| compound | space group | case | functional | remark | result | experimental value |
|---|---|---|---|---|---|---|
| ordered Mg0.25Hg0.5Zn0.25Te | #115 | on the lattice of CdHg2ZnTe4 | HSE06 hybrid DFT | - | average nearest-neighbor distance 2.775 Å; average Mg-site bond length (4 nearest neighbors) 2.801 Å | - |
| ZrCo3B | #221 | on the lattice of ZrRh3B | r2SCAN meta-GGA | - | net magnetic moment μ 0.75 μB per atom | - |
| VFeSb | #194 | -3% uniaxial strain along [1-100] | DFT (PBEsol) | - | length of lattice vector a 4.262 Å; c-axis length 5.217 Å; calculated density 9.030 g/cm³; average nearest-neighbor distance 2.515 Å; shortest bond length from Sb to its first coordination sphere 2.469 Å; longest Sb bond length in the first coordination shell 2.832 Å | - |
| tetradymite Te2Bi2S | - | - | DFT-LDA | doubtful: the gap is so narrow that the bands may be crossed or inverted | calculated band gap 0.05 eV | band gap 0.22 eV (polycrystal, from the Seebeck coefficient against temperature) |
| Li3InAl2S6 | #82 | - | DFT (PBEsol) | without LO-TO splitting | highest phonon wavenumber at q = 0 (without LO–TO splitting) 470 cm-1 | - |
| Ga4P3N | #186 | - | PET-MAD-S 1.6 (machine-learned potential) | - | directionally averaged lattice thermal conductivity κL at room temperature 60.25 W/mK; phonon thermal conductivity κph in the plane normal to c at room temperature 57.15 W/mK; c-axis phonon thermal conductivity κph at room temperature 66.46 W/mK; isotopically pure lattice thermal conductivity κ_pure at room temperature, averaged over x, y and z 62.95 W/mK | - |
| AuCd2AlSe4 | #121 | on the lattice of AgCd2AlSe4 | N12 | without LO-TO splitting | highest phonon wavenumber at q = 0 (without LO–TO splitting) 337 cm-1 | - |
| Co2NiSi6 | P-3m1 | - | SevenNet-l3i5 (machine-learned potential) | - | volume per atom 12.9 Å³/atom | - |
| ordered TlGaS1.5Se0.5 | #8 | - | rVV10 | - | volume per atom 27.0 Å³/atom | - |
| ordered Hf0.25Zr0.5Ti0.25O2 | #6 | at 1.5 GPa | HISS | - | calculated band gap 5.95 eV | - |
| AuPd2 | #71 | - | LAK | - | electronic DOS in a window of about ±0.2 eV centered on the Fermi energy 1.332 states/eV per atom; avg. Fermi velocity vF 2.757 10⁵ m/s | - |
| Pd3Ag | #65 | - | PET-MAD-S 1.6 (machine-learned potential) | - | volume per atom 15.5 Å³/atom | - |
| RbPbSbBr5Cl | #1 | - | PET-MAD-S 1.6 (machine-learned potential) | - | heat of formation -1.27 eV/atom | - |
| Ag2B | #164 | - | HSE06 hybrid DFT | - | heat of formation 0.29 eV/atom | - |
| Au2AgCuIn2 | #115 | - | HSE06 hybrid DFT | - | lowest zone-centre optic mode frequency (negative when imaginary) 52.33 cm-1 | - |
| Mo2Ir | #139 | - | DFT (PBEsol) | - | phonon contribution to the basal-plane electrical resistivity at room temperature 9.551 μΩ·cm; ρph(300 K) along c 15.64 μΩ·cm; total EPC strength λ 0.399; electron mean free path at room temperature 9.047 nm | - |